Calculated properties

Crystal; Space group; Case; Functional; Remark; Result; expt.
PbCl₂; P6₃mc; -; rev-vdW-DF2; -; calculated bandgap 2.88 eV; PbCl2 (Pnma): band gap 4.86 eV (probably a direct gap, at an unstated temperature, from optical spectra, on microcrystals embedded in NaCl)
ZrMo2O8; P-3m1; -; HSE06@PBE; -; calculated bandgap 4.91 eV; -
K₃SbTe₄; R3c; [11-20] axis strained uniaxially by -1.6%; PBE; -; volume 40.6 Å³ per atom; -
Mo12Pt2AgAl; P2/m; -3% biaxial strain in the (010) plane; EAM (force field); -; volume 15.6 Å³ per atom; -
WO3; Pm-3m; +1.5% biaxial strain in the (110) plane, other dimensions held; PBEsol; doubtful; hole effective mass m_h* harmonically averaged over directions 1.727 m_e; -
Cs₂SnCdI₆; P4/m; (100)-plane biaxial strain: +1.5%, cell clamped out of plane; PBEsol; doubtful: it includes the strain energy of another functional's geometry; E_strained − E_unstrained 9.506 meV atom⁻¹; -
Ba₂PbSnO₆; P4/mmm; [110] axis strained uniaxially by -0.5%; r2SCAN; -; "E_strained − E_unstrained 0.329 meV atom⁻¹; σ_uniaxial (tensile > 0) -1.151 GPa"; -
simple cubic Ge; Pm-3m; -; PBE; doubtful; average electron speed at the Fermi level 13.93 10⁵ m/s; -
ordered Sn₀.₅Ge₀.₅O₂; Cmmm; -; LDA; -; calculated minimum direct band gap 0.926 eV; -
CsCuCl₂; Cmcm; -; PBE; -; volume 28.5 Å³ per atom; -
Pd2As; Cmc21; +1.5% biaxial strain in the (001) plane; SevenNet-0 (machine-learned potential); -; volume 16.3 Å³ per atom; unstrained Pd2As (Cmc21): volume 14.98 Å³/atom (diffraction)
BAlP₂; P3m1; -; MS2; -; hole effective mass m_h* harmonically averaged over directions 0.431 m_e; -
Ti₃PtSi₄; Pm; -; r2SCAN; doubtful: it includes the strain energy of another functional's geometry; formation enthalpy -0.60 eV/atom; -
NaYBi₆; P4/mmm; -; PET-OMAD-S (machine-learned potential); -; "G_VRH 13.63 GPa; Young's modulus E in the Hill approximation 37.56 GPa; C11 61.20 GPa; C12 44.33 GPa; C13 46.45 GPa; C33 62.47 GPa"; -
TaCuCoAl; P4mm; -; PBEsol; doubtful; (ρλ)_c 28.30 10⁻¹⁶ Ω m²; -
h-BN; -; [11-20] axis strained uniaxially by +0.8%; HSE06@PBE; -; calculated bandgap 4.78 eV; unstrained BN (hexagonal (α-BN), P63/mmc): band gap 6.0 eV (approximate)
InGaAl₂P₄; Pm; [010] axis strained uniaxially by -0.75%; r2SCAN; doubtful; conduction-band effective mass 0.28 m_e; -
TaIr₃; Pm-3m; same cell size and shape as FeIr₃; optB88-vdW; -; "C44 322.3 GPa; Poisson's ratio (Voigt–Reuss–Hill average) 0.263; aggregate compressional wave velocity V_P 6.014 km s⁻¹; polycrystalline transverse sound velocity 3.411 km s⁻¹; θ_D^el 467.6 K"; -
MgHfO₃; R3m; -; PBE; -; static ε_r 18.5; -
Ga2AlSb3; P3m1; -; rSCAN; -; calculated minimum direct band gap 0.688 eV; -
InSe; -; sheet; LDA; -; minimum optical phonon frequency ω_min at the Γ point (imaginary modes negative) 37.45 cm-1; -
NiAs-type MoN; P6₃/mmc; -; AM05; -; volume 9.7 Å³ per atom; MoN (P63mc): volume 10.01 Å³/atom (diffraction)
W₂Ru₃; I4/mmm; -; PBEsol; -; DOS near E_F (about ±0.2 eV) 0.890 states/eV per atom; -
Y₃ScCu₄; Im-3m; (001) in-plane biaxial strain of +1.5%; PBE; -; "DOS near E_F (about ±0.2 eV) 0.669 states/eV per atom; E_strained − E_unstrained 3.098 meV atom⁻¹; mean biaxial stress (tension positive) 1.713 GPa"; -
Hf₄Sn₂SiGeO₁₆; P-4m2; [100] axis strained uniaxially by -3%; HSEsol; doubtful: the cells may differ in a second way, such as a distortion that only some of them made, so their differences needn't come from the stated change; calculated minimum direct band gap 4.803 eV; -
ordered Cd₀.₅Zn₀.₅Te; Cm; (001) in-plane biaxial strain of +3%; GLLB-SC; -; conduction-band effective mass 0.09 m_e; -
InGa3N2As2; Pm; -; PBEsol; -; DOS near E_F (about ±0.2 eV) 0.126 states/eV per atom; -
wurtzite CuI; -; -; PBE; -; "length of lattice vector a 4.288 Å; cell parameter along the c axis 7.056 Å; crystallographic density D_x 5.629 g cm⁻³; average nearest-neighbor distance 2.631 Å"; "a = 4.31 Å (β (wurtzite), high-temperature phase, stable 402-440 C, high-temperature X-ray diffraction); CuI (marshite, cubic, F-43m): density 5.68 g/cm³ (specific gravity)"
Ge₂V₂Te₅; P-3m1; -; LDA; doubtful; DOS near E_F (about ±0.2 eV) 0.867 states/eV per atom; -
Mg3ZnSe4; P-6m2; -; PBEsol; -; minimum optical phonon frequency ω_min at the Γ point (imaginary modes negative) -45.51 cm-1; -
TaMoSeTe3; -; sheet, +2% uniaxial strain in its plane, at right angles to a shortest lattice vector, other dimensions held; r2SCAN; -; calculated bandgap 0.00 eV; -
GeSi9; Imm2; -; GLLB-SC; -; calculated bandgap 0.93 eV; -